- In2Ga3N5 (I-4m2): HSE06 calculated lowest direct band-gap energy E_dir 1.568 eV; vs measured: In2Ga3N5 (alloy, P63mc): band gap 2.05 eV (film, optical transmission)
- Rh2PdAuNi4Ge4 (I4mm), -0.8% biaxial strain in the (001) plane: PBEsol mean atomic volume 13 Å3/atom
- fluorite CaF₂: r²SCAN (remark: without LO-TO splitting) top zone-centre optical mode 328 1/cm; vs measured: highest zone-centre phonon 320 cm⁻¹ (fluorite, Raman spectroscopy)
- cubic YLaPdCu (#216): SevenNet-0 (machine-learned potential) (remark: without LO-TO splitting) top zone-centre optical mode 117 1/cm
- Zn5STe4 (Imm2): PBEsol electron band mass 0.10 m₀
- tetragonal BaYAu₂ (#123): HSE06 calculated band-gap energy 0.0 eV
- monoclinic Hg₆S₂Te₃Se (#8): r²SCAN formation enthalpy -0.2 eV atom⁻¹
- ScAl2Si2 (P-3m1): PET-MAD-S 1.6 (machine-learned potential) formation enthalpy -0.3 eV atom⁻¹
- orthorhombic MgNiCu (#74): HSE06 calculated band-gap energy 0.0 eV
- tetragonal CaTaNO₂ (#140): r²SCAN mean atomic volume 12 Å3/atom
- cubic perovskite BaNbO₃, at 10 GPa: PET-OMAD-S (machine-learned potential) mean atomic volume 13 Å3/atom; vs measured: BaNbO3 (Pm-3m) at ambient pressure: volume 13.18 Å³/atom (diffraction)
- cubic LaAu₄Pd (#216): vdW-DF2 (remark: doubtful: it includes the strain energy of another functional's geometry) formation enthalpy -0.4 eV atom⁻¹
- thortveitite-type Sc2Ge2O7 (C2/m): LDA calculated lowest direct band-gap energy E_dir 4.458 eV
- monoclinic Mg₂CdSc₆In₃ (#12), +2.4% biaxial strain in the (100) plane, other dimensions held: r²SCAN (remark: without LO-TO splitting) top zone-centre optical mode 275 1/cm
- trigonal RuCoPbO₆ (#149): HSE06 (remark: doubtful) bulk elastic modulus 196 GPa
- rhombohedral CsAsSTe (#160): HSE06 calculated band-gap energy 1.5 eV